L21 LuCu2In was studied in PET-MAD-S 1.6 (machine-learned potential) (remark: without LO-TO splitting), where its ω_max(Γ) equals 164 cm^-1.
2H-elemental silver was studied in GFN1-xTB (tight binding) (remark: without LO-TO splitting), where its ω_max(Γ) equals 160 cm^-1.
When ScN (Fm-3m) is measured, the highest zone-centre phonon is 340.7 cm⁻¹ (film, spectroscopic ellipsometry). rocksalt scandium mononitride (+2% biaxial strain in the (001) plane) was studied in PBE (remark: without LO-TO splitting), where its ω_max(Γ) equals 320 cm^-1.
Ba2SrTi3O9 (Amm2, orthorhombic) was studied in rigid-ion Morse (force field) (remark: doubtful; without LO-TO splitting), where its ω_max(Γ) equals 694 cm^-1.
Within PET-OMat-S (machine-learned potential), Sb2RuFeO6 (R3) (remark: without LO-TO splitting) is found to have an ω_max(Γ) of 625 cm^-1.
Within rigid-ion Morse (force field), cubic strontium zirconium oxide (remark: without LO-TO splitting) is found to have an ω_max(Γ) of 872 cm^-1.
B2 ruthenium aluminide (-4.5% uniaxial strain along [001], other dimensions held) was studied in PBEsol (remark: without LO-TO splitting), where its ω_max(Γ) equals 355 cm^-1.
Ge3S2Se (P-3m1, trigonal) was studied in PBEsol (remark: without LO-TO splitting), where its ω_max(Γ) equals 252 cm^-1.
In the lab, SrO (Fm-3m) shows a highest zone-centre phonon of 224.2 cm⁻¹ (TO mode). Within PBEsol, SrO (strontia) (P63/mmc, hexagonal) (remark: without LO-TO splitting) is found to have an ω_max(Γ) of 470 cm^-1.
Within PW91, Al2NP (P3m1, trigonal) (-2.4% uniaxial strain along [1-100]) (remark: doubtful: the k-mesh, or the interpolation on it, may be too coarse; without LO-TO splitting) is found to have an ω_max(Γ) of 632 cm^-1.
Within PBEsol, In4P3As (Cm, monoclinic) (remark: without LO-TO splitting) is found to have an ω_max(Γ) of 324 cm^-1.
Within SevenNet-0 (machine-learned potential), LaLuSi2O7 (C2) (remark: without LO-TO splitting) is found to have an ω_max(Γ) of 958 cm^-1.